DFT results

1. rhombohedral WAl5 (space group #155), ε_[1-100] = +1.2%, uniaxial: PBEsol density of states N(E) averaged over approximately E_F ± 0.2 eV 0.260 states/eV per atom, ΔE vs. the undeformed cell 1.267 meV/atom, tension-positive uniaxial stress 2.210 GPa
2. hexagonal La2AgCd3 (space group #187), lattice fixed to that of La2AgIn3: HSE06 theoretical bandgap energy 0.00 eV
3. tetragonal B3As2Sb (space group #119), -1% isotropic strain within the (001) plane: r2SCAN volume 14.9 Å³ per atom
4. rhombohedral KInCl3 (space group #146), -0.5% isotropic strain within the (0001) plane: r2SCAN theoretical bandgap energy 2.49 eV
5. triclinic SiGeN2O (space group #1): HSE06 frequency of the lowest Γ-point optical mode (negative values denote imaginary frequencies) 152.2 cm⁻¹
6. cubic Rb2AuBr (space group #225): HSEsol electron band mass 0.46 m₀
7. tetragonal Sc2RuCo (space group #123): RPA@r2SCAN formation energy from the elements -0.43 eV per atom
8. orthorhombic NbRh5 (space group #65), -1.2% isotropic strain within the (001) plane: HSE06 volume 13.8 Å³ per atom
9. Ta2Si (space group P-3m1), -3% biaxial strain in the (10-10) plane, other dimensions held: HISS theoretical bandgap energy 0.00 eV [expt.: unstrained Ta2Si (I4/mcm): band gap = 0 eV (metallic, no gap)]
10. tetragonal CaMg2H6 (space group #123), lattice fixed to that of SrMg2H6: vdW-DF-C09 (remark: without LO-TO splitting) highest-frequency Γ mode without LO–TO splitting 1506 cm⁻¹
11. monoclinic ScNbS4 (space group #13): PET-MAD-S 1.6 (machine-learned potential) (remark: without LO-TO splitting) highest-frequency Γ mode without LO–TO splitting 444 cm⁻¹
12. rhombohedral Li2HfI6 (space group #148): LDA theoretical lowest direct band-gap energy E_dir 2.111 eV
13. orthorhombic WVGe2Si2 (space group #38): PET-OMat-S (machine-learned potential) frequency of the lowest Γ-point optical mode (negative values denote imaginary frequencies) 133.3 cm⁻¹
14. tetragonal CaScP (space group #129): r2SCAN (remark: doubtful) ρ_ph(300 K) in the ab plane 76.90 micro-ohm cm, c-axis resistivity due to electron-phonon scattering at 300 K 136.2 micro-ohm cm, electron-phonon coupling strength λ 0.278, electron mean free path λ (300 K) 5.659 nm
15. Zr4CN2O (space group P2/m): PBEsol density of states N(E) averaged over approximately E_F ± 0.2 eV 0.299 states/eV per atom, isotropic shear modulus μ (Hill approximation) 143.8 GPa, VRH Young's modulus 360.4 GPa, Voigt-Reuss-Hill Poisson ratio ν_VRH 0.253, longitudinal sound velocity v_l (polycrystalline) 7.743 km s⁻¹, v_t (polycrystal) 4.454 km s⁻¹
16. tetragonal TiSi2C3 (space group #119), ε_[001] = +1.5%, uniaxial: mBJ theoretical lowest direct band-gap energy E_dir 1.687 eV
17. tetragonal MoNb2CN2 (space group #139): r2SCAN density of states N(E) averaged over approximately E_F ± 0.2 eV 0.539 states/eV per atom
18. cubic VOsSb (space group #216): PBEsol longitudinal sound velocity v_l (polycrystalline) 4.918 km s⁻¹, v_t (polycrystal) 2.216 km s⁻¹, Debye temperature from elastic constants 283.1 K
19. triclinic AgInGeTeS3 (space group #1): r2SCAN average electronic part of the relative permittivity 6.506, n_∞ (orientational average) 2.551
20. TiSe (space group Pnma): TPSS density of states N(E) averaged over approximately E_F ± 0.4 eV 0.621 states/eV per atom
21. orthorhombic La2Cu3Si (space group #25): r2SCAN theoretical bandgap energy 0.00 eV
22. cubic MnCo (space group #221), +3.6% biaxial (110) strain at constant perpendicular cell length: PBEsol (remark: without LO-TO splitting) highest-frequency Γ mode without LO–TO splitting 249 cm⁻¹
23. cubic KGaH4 (space group #216): GAM volume 17.7 Å³ per atom [expt.: KGaH4 (Pnma): volume = 15.26 Å³/atom (diffraction)]
24. tetragonal Pt5Au (space group #123): SG4 volume 15.3 Å³ per atom